DFT results

L21 Co2VGa by vdW-DF3-opt2 => volume 11.7 Å³/atom; vs measured: volume 12.08 Å³/atom (diffraction)
monoclinic Cu2GeS3 (Cc) by DFT (LDA) => volume 17.4 Å³/atom
rock-salt HfC (#225) by HSE06+D3 => volume 12.2 Å³/atom
CuSe3Br (#53) by DFT-PBEsol => volume 24.6 Å³/atom; vs measured: volume 24.80 Å³/atom (diffraction)
berthierite (FeSb2S4) (Pnma) by PBE0 => volume 23.0 Å³/atom; vs measured: volume 21.65 Å³/atom (diffraction)
Ba4Au3Ge20 (Pm-3n) by BEEF-vdW => volume 25.0 Å³/atom; vs measured: volume 23.32 Å³/atom (diffraction)
alpha′-Ga2S3 (#9) by r2SCAN+D4 => volume 21.5 Å³/atom; vs measured: volume 21.34 Å³/atom (294 K, diffraction)
Cr23C6 (#225) by OFR2 => volume 9.9 Å³/atom; vs measured: volume 10.41 Å³/atom (diffraction)
Sr2ZnSn2OS6 (#113) by optB88-vdW => volume 25.0 Å³/atom
L12 PtCu3 by DFT-HSE06 => volume 12.8 Å³/atom
La2MgTiO6 (P21/c) by r2SCAN+D3 => volume 12.1 Å³/atom; vs measured: volume 12.10 Å³/atom (diffraction)
Ba3NiSb2O9 (#186) by revPBE => volume 14.8 Å³/atom; vs measured: volume 14.15 Å³/atom (diffraction)
AgCd2GaS4 (#31) by rev-vdW-DF2 => volume 23.6 Å³/atom; vs measured: volume 23.30 Å³/atom (293 K, diffraction)
ZrIrSn (#190) by B3LYP => volume 19.7 Å³/atom; vs measured: ZrIrSn (P-62m): volume 18.88 Å³/atom (diffraction)
Rh2O3 (R-3c) by r2SCAN+rVV10 => volume 10.5 Å³/atom
La5Ge3 (P63/mcm) by DFT-r2SCAN => volume 30.8 Å³/atom
IrGe (Pnma) by DFT-PBE => volume 16.0 Å³/atom; vs measured: volume 15.37 Å³/atom (diffraction)
cubic ZnS by vdW-DF2 => volume 21.7 Å³/atom; vs measured: volume 19.09 Å³/atom (diffraction)
KVO3 (#57) by PBE0 => volume 16.3 Å³/atom; vs measured: volume 15.87 Å³/atom (diffraction)
chalcopyrite CuFeS2 by DFT-PBE => volume 18.0 Å³/atom; vs measured: volume 18.22 Å³/atom (diffraction)
beta-GaS by DFT-PBE => volume 25.1 Å³/atom; vs measured: volume 21.57 Å³/atom (diffraction)
B2 CsBr by r2SCAN+rVV10 => volume 38.7 Å³/atom
downeyite (SeO2) by SCAN => volume 14.9 Å³/atom; vs measured: volume 14.65 Å³/atom (173 K, diffraction)
CaSi2B2O8 (#62) by r2SCAN+D4 => volume 10.4 Å³/atom; vs measured: volume 10.45 Å³/atom (298 K, diffraction)